Simulation summary

ordered AlSe0.5S0.5 (space group Pmn21, no. 31), ε_[100] = +1.6%, uniaxial by DFT (PBE) => lattice constant a 3.805 Å, lattice constant b 9.343 Å, lattice constant c 5.765 Å, density 2.674 g/cm³, mean distance to the nearest neighbour 2.394 Å, shortest distance from Se to its first shell of neighbours 2.460 Å
AuF2 (gold(II) fluoride) (space group Pbca, no. 61) by rVV10 => formation energy -0.9 eV/atom
ZrSnS4 (space group I-4) by MACE-MPA-0 (machine-learned potential) (remark: doubtful: it relaxed to a cell whose proportions differ from the given one's by over 8%) => elastic constant C44 2.22 GPa
orthorhombic lanthanum orthotantalate, sheared by +1.2% between the [100] and [010] axes by DFT (PBE) => theoretical smallest direct gap 3.574 eV
ordered W0.5Mo0.5Al5 (space group P312, no. 149) by EAM (force field) (remark: without LO-TO splitting) => highest zone-center phonon 280 cm-1
PtSi (platinum monosilicide) (space group Pm-3m, no. 221) by LDA (VWN) => theoretical band gap 0.0 eV [experiment: PtSi (phase not stated): band gap = 0 eV (metallic, no gap)]
ordered Ga0.5Al1.5O3 (space group R-3, no. 148), ε_[0001] = -3%, uniaxial by PBE0@PBE => theoretical smallest direct gap 7.597 eV [experiment: Ga0.5Al1.5O3 (alloy, R-3c): band gap = 7.88 eV (film, XPS energy-loss onset)]
CsAsF6 (caesium hexafluoroarsenate) (space group R-3, no. 148), at the lattice parameters of CsSbF6 by DFT-LDA => mean distance to the nearest neighbour 1.912 Å, mean distance from the As site to its 6 nearest neighbours 1.752 Å